{"compound": "ordered La3Ga0.75Al0.25", "space_group": "P4/mmm", "method": "PET-OMat-S (machine-learned potential)", "remark": "without LO-TO splitting", "highest-frequency Γ mode without LO–TO splitting [cm^-1]": 160}
{"compound": "Mg2SnZnO4", "space_group": "P2/m", "method": "DFT-LDA", "remark": "doubtful: it includes the strain energy of another functional's geometry", "enthalpy of formation [eV/atom]": -2.0}
{"compound": "lead zirconium oxide", "space_group": "P21/m", "system": "+1.2% [010] uniaxial strain", "method": "HSE", "volume per atom [Å^3/atom]": 14, "lab value": "unstrained PbZrO3 (Pbam): volume 14.27 Å³/atom (100 K, diffraction)"}
{"compound": "C4Se6", "space_group": "P21/c", "method": "rVV10", "lattice parameter a [Å]": 6.475, "b [Å]": 6.587, "lattice constant c [Å]": 10.78, "theoretical density [g/cm3]": 3.889, "average nearest-neighbour interatomic distance [Å]": 1.765, "conventional unit cell angle β [deg]": 104.2}
{"compound": "Hf8Si", "space_group": "I4/mmm", "method": "HSE", "electronic density of states near the Fermi level (within about 0.2 eV) [states/eV per atom]": 0.720}
{"compound": "Sr2ZnN2O8", "space_group": "C2/m", "method": "AM05", "remark": "doubtful: it includes the strain energy of another functional's geometry", "enthalpy of formation [eV/atom]": -1.4}
{"compound": "BeSc2SiN4", "space_group": "I-42m", "method": "PET-OMat-S (machine-learned potential)", "lowest Γ-point phonon frequency excluding acoustic modes (imaginary reported as negative) [cm^-1]": 186.2}
{"compound": "ordered In0.625Ga0.375Se0.875S0.125", "space_group": "P3m1", "system": "ε_biax = +1.6% in the (0001) plane", "method": "MACE-MPA-0+D3(BJ) (machine-learned potential)", "volume per atom [Å^3/atom]": 29}
{"compound": "Pd2BiTe", "space_group": "P-6m2", "system": "-1.2% uniaxial strain along [1-100]", "method": "HISS", "electronic density of states near the Fermi level (within about 0.2 eV) [states/eV per atom]": 0.361, "Fermi velocity averaged over the Fermi surface [10⁵ m/s]": 6.982, "E_strain [meV per atom]": 0.475, "applied uniaxial stress (σ > 0 for tension) [GPa]": -0.629}
{"compound": "Sb2GaP2As", "space_group": "Imm2", "method": "r²SCAN", "electronic density of states near the Fermi level (within about 0.2 eV) [states/eV per atom]": 0.262}
{"compound": "Pd2Cu2Sn", "space_group": "C2/m", "system": "ε_biax = +3% in the (001) plane", "method": "HSE", "calculated E_gap [eV]": 0.0}
{"compound": "MnZnGa4O8", "space_group": "F-43m", "method": "GGA-PBEsol", "remark": "doubtful", "direction-averaged hole mass m_h (harmonic mean) [mₑ]": 3.551}
{"compound": "Ti2NbTe4", "space_group": "C2/m", "method": "GGA-PBEsol", "enthalpy of formation [eV/atom]": -0.6}
{"compound": "potassium hexahydridosilicate", "space_group": "Fm-3m", "method": "PET-MAD-S 1.6 (machine-learned potential)", "longitudinal wave velocity of the polycrystalline aggregate [km s⁻¹]": 4.712, "polycrystalline transverse sound velocity [km s⁻¹]": 2.646, "Debye temperature from elastic constants [K]": 373.8}
{"compound": "Ru4Rh3Co", "space_group": "Pm", "method": "GGA-PBEsol", "magnetic moment per atom [μB per atom]": 0.2}
{"compound": "KLaTi2O6", "space_group": "Amm2", "method": "HSEsol", "calculated E_gap [eV]": 3.3}
{"compound": "ordered HfCuSn0.5Si0.5As", "space_group": "P-4m2", "method": "PET-OMat-S (machine-learned potential)", "lowest Γ-point phonon frequency excluding acoustic modes (imaginary reported as negative) [cm^-1]": 56.61}
{"compound": "ordered In0.5Ga0.25Al0.25P", "space_group": "R3m", "system": "ε_biax = +1.6% in the (0001) plane", "method": "PET-OMAD-S (machine-learned potential)", "volume per atom [Å^3/atom]": 23}
{"compound": "Cu2Ag", "space_group": "C2/m", "method": "vdW-DF2", "remark": "doubtful: it includes the strain energy of another functional's geometry", "enthalpy of formation [eV/atom]": 0.2}
{"compound": "Ag8Ga", "space_group": "I4/mmm", "method": "HSE", "remark": "doubtful", "electronic density of states near the Fermi level (within about 0.2 eV) [states/eV per atom]": 0.254}
{"compound": "cadmium orthosilicate", "space_group": "I4/mmm", "method": "RPA@r²SCAN", "remark": "doubtful: it includes the strain energy of another functional's geometry", "enthalpy of formation [eV/atom]": -1.8}
{"compound": "ordered Mg1.5Zn0.5PbS2Se", "space_group": "P1", "system": "+1.5% (001) biaxial strain, out-of-plane dimension fixed", "method": "TPSSh", "calculated direct gap E_g,dir [eV]": 2.784}
{"compound": "Pt2AuCu2Pd3", "space_group": "C2/m", "system": "+2.4% [010] uniaxial strain", "method": "r²SCAN", "volume per atom [Å^3/atom]": 15}
{"compound": "C2H12Ga2N2", "space_group": "P21/c", "system": "at p = 2 GPa", "method": "r²SCAN+D3(BJ)", "lattice parameter a [Å]": 4.832, "b [Å]": 6.913, "lattice constant c [Å]": 9.805, "theoretical density [g/cm3]": 2.278, "average nearest-neighbour interatomic distance [Å]": 1.225, "minimum first-shell coordination distance d_min of Ga [Å]": 1.558}